Computed values

[r²SCAN+U] monoclinic Sr7Mn4O15 (space group P2_1/c): calculated band gap Eg = 2.70 eV
[r²SCAN+rVV10] monoclinic C6H4O4N2 (space group P2_1/c): calculated band gap Eg = 2.68 eV
[DD-r²SCANH with spin-orbit coupling] monoclinic GaAl2Te3 (space group C2/m): calculated band gap Eg = 2.43 eV
[DD-r²SCANH with spin-orbit coupling] orthorhombic Y3GaS6 (space group Cmc2_1): calculated band gap Eg = 3.53 eV [observed: band gap 2.88 eV (powder, optical absorption edge)]
[r²SCAN+rVV10] monoclinic LiMnI4 (space group P2/m): calculated band gap Eg = 0.00 eV
[r²SCAN] tetragonal Ba3In2O6 (space group I4/mmm): calculated band gap Eg = 1.37 eV [observed: band gap 2.8 eV (tetragonal, powder)]
[GW (G0W0@r²SCAN)] Mg2InSbN4 (space group Pmn21), start: r²SCAN: calculated band gap Eg = 2.55 eV
[r²SCANh] monoclinic AgIr(SO4)2 (space group C2/m): calculated band gap Eg = 3.24 eV
[HSE] trigonal BaCu2SnS4 (space group P3_121): calculated band gap Eg = 1.61 eV [observed: band gap 1.88 eV (UV-vis diffuse reflectance)]
[an optimally tuned hybrid with spin-orbit coupling] orthorhombic SbO(AsO4) (space group P2_12_12_1): calculated band gap Eg = 5.10 eV
[evGW0] monoclinic Sn2Te5 (space group C2/m): calculated band gap Eg = 0.51 eV
[HSE] Ruddlesden-Popper Ba2ZrO4: calculated band gap Eg = 4.62 eV